Ta2WTi3 (Amm2) / r²SCAN / electron-phonon coupling constant λ 0.992 / electrons' mean free path at 300 K 1.830 nm
MoNiGa (Imma) / r²SCAN / electron-phonon coupling constant λ 0.353 / electrons' mean free path at 300 K 5.274 nm
Ag3Al5 (Fmm2) / r²SCAN / electron-phonon coupling constant λ 0.364 / electrons' mean free path at 300 K 14.13 nm
TiRe2Mo (Fm-3m) / GGA-PBEsol / electron-phonon coupling constant λ 0.229 / electrons' mean free path at 300 K 16.87 nm
HfTiW (Imma) / r²SCAN (remark: doubtful) / electron-phonon coupling constant λ 1.078 / electrons' mean free path at 300 K 1.108 nm
Ta2VCN2 (Cm), fixed Ta2NbCN2 cell / r²SCAN / electron-phonon coupling constant λ 0.518 / electrons' mean free path at 300 K 2.577 nm
AgCu4In (F-43m) / r²SCAN / electron-phonon coupling constant λ 0.346 / electrons' mean free path at 300 K 12.63 nm
VTaC (P21/m) / r²SCAN / electron-phonon coupling constant λ 0.196 / electrons' mean free path at 300 K 11.23 nm
TiTaNb2 (F-43m), on the lattice of TiTaW2 / GGA-PBEsol (remark: doubtful) / electron-phonon coupling constant λ 1.863 / electrons' mean free path at 300 K 1.475 nm
TaVMoRh (F-43m) / r²SCAN / electron-phonon coupling constant λ 0.866 / electrons' mean free path at 300 K 1.988 nm
PtRhSi (F-43m) / r²SCAN / electron-phonon coupling constant λ 0.166 / electrons' mean free path at 300 K 29.41 nm
TaW4Mo (Cmm2) / r²SCAN / electron-phonon coupling constant λ 0.231 / electrons' mean free path at 300 K 18.92 nm
Y2Sc (Cmcm), fixed La2Sc cell / r²SCAN (remark: doubtful) / electron-phonon coupling constant λ 0.735 / electrons' mean free path at 300 K 1.403 nm
tungsten diphosphide (Immm) / GGA-PBEsol / electron-phonon coupling constant λ 0.740 / electrons' mean free path at 300 K 3.474 nm
LaNi3Rh2 (Cmmm) / GGA-PBEsol / electron-phonon coupling constant λ 0.390 / electrons' mean free path at 300 K 3.935 nm
full-Heusler HfNi2Sn (Fm-3m) / r²SCAN / electron-phonon coupling constant λ 0.526 / electrons' mean free path at 300 K 4.090 nm
LuNi4Sn (F-43m) / GGA-PBEsol / electron-phonon coupling constant λ 0.260 / electrons' mean free path at 300 K 4.273 nm
Ni3Sb (Pm-3m) / GGA-PBEsol / electron-phonon coupling constant λ 0.372 / electrons' mean free path at 300 K 3.672 nm
TaNbPt (Fmmm) / r²SCAN / electron-phonon coupling constant λ 0.482 / electrons' mean free path at 300 K 3.572 nm
HfTaNbC3 (P3m1), ε_biax = +2.4% in the (11-20) plane, all other strains zero / GGA-PBEsol / electron-phonon coupling constant λ 0.666 / electrons' mean free path at 300 K 4.664 nm
Hf3TaN4 (Pmm2), ε_[100] = +1.5%, uniaxial / r²SCAN / electron-phonon coupling constant λ 0.554 / electrons' mean free path at 300 K 5.363 nm
fcc aluminium, +1.12% [001]/[110] shear strain / r²SCAN / electron-phonon coupling constant λ 0.384 / electrons' mean free path at 300 K 26.54 nm; vs lab value: unstrained Al (Fm-3m): electron–phonon coupling constant = 0.38 (by McMillan's formula, inverted McMillan formula from Tc and the Debye temperature)
Ta2NbSi6 (C222) / r²SCAN / electron-phonon coupling constant λ 0.386 / electrons' mean free path at 300 K 8.011 nm
rutile ruthenia, ε_[100] = +0.5%, uniaxial / r²SCAN (remark: doubtful: the k-mesh, or the interpolation on it, may be too coarse) / electron-phonon coupling constant λ 0.655